First-principles data

We ran MACE-MPA-0 (machine-learned potential) on AlTiSiN [P63mc] (remark: doubtful: it relaxed to a cell whose proportions differ from the given one's by over 8%; without LO-TO splitting) and found that its highest zone-center phonon frequency is 465 cm⁻¹.

When Bi₂Te₂Se [Immm, orthorhombic] is calculated with r2SCAN (remark: without LO-TO splitting), the highest zone-center phonon frequency is 134 cm⁻¹. When Bi2Te2Se (R-3m) is measured, the highest zone-centre phonon is 154.7 cm⁻¹ (4 K, Raman scattering).